Compound  Space group  Method  Bulk modulus [GPa]  experiment
Al4GeO8  C2/m  rigid-ion Morse (force field)  201  -
Sc2Lu3N5  R-3m  PET-MAD-S 1.6 (machine-learned potential)  176  -
Al4As3P  P-43m  DFT (LDA)  78  -
Zn3Pd2Ni2La2Ge3  P-3m1  PET-OMat-S (machine-learned potential)  93  -
ordered Al0.75In0.25N  P-43m  optB88-vdW  167  -
Ag3CuCo4  P-6m2  PET-OMat-S (machine-learned potential)  129  -
NbZr2Hf2C3N2  Imm2  PET-MAD-S 1.6 (machine-learned potential)  229  -
GeZrO4  P4/nbm  SevenNet-0 (machine-learned potential)  223  GeZrO4 (I41/a): bulk modulus 238 GPa (high-pressure angle-dispersive powder X-ray diffraction)
ordered CdS0.25Te0.75  Pmm2  PET-OMat-S+D3(BJ) (machine-learned potential)  43  -
Mg2Zn2SnSiO8  Imm2  DFT (PBEsol)  166  -
Hf2CSi  Imm2  SevenNet-0 (machine-learned potential)  149  -
ordered In0.75Ga0.25Se0.75S0.25  Cm  PET-OMat-S+D3(BJ) (machine-learned potential)  29  -
PbSn3Se2S2  P4/mmm  DFT (r2SCAN)  56  -
ordered GeTe0.5Se0.5  R3m  PET-OMat-S (machine-learned potential)  32  GeTe0.5Se0.5 (alloy, R3m): bulk modulus 43 GPa (synchrotron powder XRD in a diamond anvil cell)
ordered Cs0.5Rb0.5CdBr3  Fm-3m  AM05  25  -
Ga3Sc5O12  R3  DFT (PBE)  173  -
CuCo  C2/m  MEAM (force field)  172  -
ZrSrO2  R3m  DFT (PBEsol)  76  -
ordered Na0.5Li0.5NbO3  R3  PET-OMat-S (machine-learned potential)  74  -
ordered AlP0.2As0.6Sb0.2  R3m  DFT (PBE)  65  -
ordered Sn0.75Si0.25C  P-43m  DFT (PBEsol)  154  -
ordered Sc0.5In0.25Al0.25N  C2/m  DFT (PBE)  193  -
WCu2S2Se2  P2  PBE+D3(BJ)  29  -
IrRu2MoO8  Pm  MACE-MPA-0 (machine-learned potential)  227  -
Sn3Si2GeC6  Cm  PET-OMAD-S (machine-learned potential)  158  -
CuLiO2  C2/m  DFT (PBE)  79  -
CoCu2  C2/m  MEAM (force field)  173  -
Ga2Pt3Pd3  Fmmm  MACE-MPA-0 (machine-learned potential)  169  -
Pb2HfRuO6  P4/mmm  MACE-MPA-0 (machine-learned potential)  174  -
Zn6P3I2Br  P31m  DFT (PBEsol)  31  -
AgCu3Co4  P-6m2  PET-OMat-S (machine-learned potential)  156  -
Co2WZr3Si3  Amm2  MACE-MPA-0 (machine-learned potential)  191  -